DFT results

We ran r²SCAN on Ga2Sc3AlN4P2 (Cm, No. 8) and found that its calculated VBM–CBM gap is 1.12 eV. When the (001) WP4 surface (C2/c, No. 15) (5.4 Å film) is calculated with r²SCAN, the mean nearest-neighbour distance is 2.237 Å, the geometric slab thickness excluding atomic radii is 3.768 Å and the shortest interatomic distance is 2.201 Å. We ran r²SCAN on a neutral gallium vacancy defect (site 1 of 2) in MnRh4CuGa2 (P4/mmm, No. 123) (32-atom cell) (remark: not the ground state) and found that its average DOS within approximately ±0.4 eV of the Fermi level is 0.855 states/eV per atom, its spin polarization P close to the Fermi level is 19.46 %, its total magnetization of the cell is 17.04 μ_B and its maximum local spin moment is 3.857 μ_B. When the (110) surface of TaCu2Zn3 (P4/mmm) (8.0 Å film) is calculated with GGA-PBEsol, the WF is 4.48 eV. We ran r²SCAN+D3(BJ) on the (101) CaCu4Zn4 surface (I4/m, No. 87) (7.6 Å film) and found that its specific surface energy is 1.50 J/m². We ran GAM on a neutral Y-on-Ra antisite in Ra2YOsO6 (I4/mmm) (40-atom cell, from the pure elements) (remark: not the ground state; doubtful: it includes the strain energy of another functional's geometry) and found that its formation energy is 0.53 eV. When the (010) FeCoSi surface (Pnma, No. 62) (3.7 Å film) is calculated with HSE, the calculated VBM–CBM gap is 0.00 eV. When the (11-20) Sr3NBi surface (P63/mmc, No. 194) (14.5 Å film) is calculated with r²SCAN, the mean nearest-neighbour distance is 2.697 Å, the geometric slab thickness excluding atomic radii is 13.88 Å and the shortest interatomic distance is 2.421 Å. We ran r²SCAN on platinum incorporated on the silicon sublattice in chalcopyrite-type zinc silicon phosphide (1 in 10) and found that its calculated maximum gap around the Fermi energy is 0.833 eV and its calculated energy gap between occupied and unoccupied states is 0.107 eV. In the lab, undoped ZnSiP2 (chalcopyrite, I-42d) shows a band gap of 2.07 eV (298 K, pseudodirect, possibly indirect). When Ca4MgIn3 (R-3m) is calculated with vdW-DF-cx, the average DOS within approximately ±0.4 eV of the Fermi level is 0.505 states/eV per atom. When Hf2TiGe2 (C2/m, No. 12) is calculated with r²SCAN, the mean atomic volume is 18.2 A^3/atom. We ran DFT-LDA on iron incorporated on the cobalt sublattice in ScRu2CoGa4 (R-3m, No. 166) (1 in 4) (remark: doubtful: it includes the strain energy of another functional's geometry) and found that its energy of substitution is 0.44 eV. We ran HISS on tantalum incorporated on the niobium sublattice (site 3 of 6) in Nb3S5 (P1, No. 1) (1 in 12) and found that its calculated energy gap between occupied and unoccupied states is 0.024 eV. We ran HSE on a (0001) film of Cr3N2 (about 7 Å thick, with P for the outermost N) and found that its WF is 5.47 eV. We ran r²SCAN on the neutral aluminum self-interstitial in Ga5AlN5As (P3m1, No. 156) (48-atom cell) and found that its calculated energy gap between occupied and unoccupied states is 0.000 eV. We ran BLYP on a neutral K-on-Pb antisite in KPbP (P63mc) (24-atom cell) and found that its total magnetization of the cell is 0.985 μ_B and its maximum local spin moment is 0.151 μ_B. When YMnFeSi2 (I-4m2) is calculated with DFT-LDA (remark: doubtful: it includes the strain energy of another functional's geometry), the formation enthalpy is -0.71 eV per atom. We ran HSE on a neutral copper vacancy defect in YCuSi (P4/nmm, No. 129) (24-atom cell) and found that its average DOS within approximately ±0.4 eV of the Fermi level is 0.235 states/eV per atom. We ran r²SCAN on silver gallium telluride (P21/c, No. 14) and found that its mean atomic volume is 30.1 A^3/atom. In experiments on AgGaTe2 (I-42d), the volume is 29.51 Å³/atom (diffraction). We ran BEEF-vdW on the (11-20) surface of Mg3N2 (R-3c) (5.4 Å film) and found that its EA is 2.94 eV. When TaTiSi (P4/mbm, No. 127) is calculated with GGA-PBEsol, the formation enthalpy is -0.70 eV per atom. When Zr2TiGeO8 (Cmm2, No. 35) is calculated with HSE, the unit-cell parameter a is 6.601 Å, the cell length b is 6.613 Å and the lattice constant c is 6.182 Å. We ran GGA-PBEsol on LuAuSi (P-6m2) and found that its calculated VBM–CBM gap is 0.00 eV. When neutral indium on the strontium site (site 1 of 2) in Sr3ScIn12 (P4/mmm, No. 123) (32-atom cell) is calculated with GGA-PBEsol, the average DOS within approximately ±0.4 eV of the Fermi level is 0.497 states/eV per atom. We ran r²SCAN on the (11-20) ZrNb2WN4 surface (P3m1, No. 156) (5.9 Å film) and found that its average DOS within approximately ±0.2 eV of the Fermi level is 0.511 states/eV per atom. We ran GAM on Ti2Co2Ni2GaAl (P-4m2, No. 115) and found that its average DOS within approximately ±0.4 eV of the Fermi level is 0.759 states/eV per atom, its spin polarization P close to the Fermi level is -11.17 % and its maximum local spin moment is 0.945 μ_B. We ran r²SCAN+SOC on the (001) LaPtGe2 surface (Cmcm, No. 63) (11.0 Å film) and found that its average DOS within approximately ±0.2 eV of the Fermi level is 0.482 states/eV per atom. We ran EAM (force field) on Au2Ag7 (P-31m, No. 162) and found that its G_Hill is 32.17 GPa, its Young's modulus E in the Hill approximation is 87.95 GPa, its stiffness matrix element C11 is 167.8 GPa, its stiffness matrix element C12 is 90.49 GPa, its stiffness matrix element C13 is 75.64 GPa and its stiffness matrix element C33 is 172.2 GPa. When platinum incorporated on the nickel sublattice in NiRhF6 (R-3, No. 148) (1 in 4) is calculated with GGA-PBEsol, the energy of substitution is 1.99 eV. When the (11-20) SrZn3 surface (R-3m, No. 166) (8.6 Å film) is calculated with DFT-LDA, the calculated VBM–CBM gap is 0.00 eV. When Ge4Sn4SeSTe6 (I4mm, No. 107) is calculated with GGA-PBEsol, the formation enthalpy is -0.20 eV per atom. We ran HSE on the (010) HgZn4S2Te3 surface (Cm, No. 8) (4.1 Å film) and found that its EA is 3.03 eV.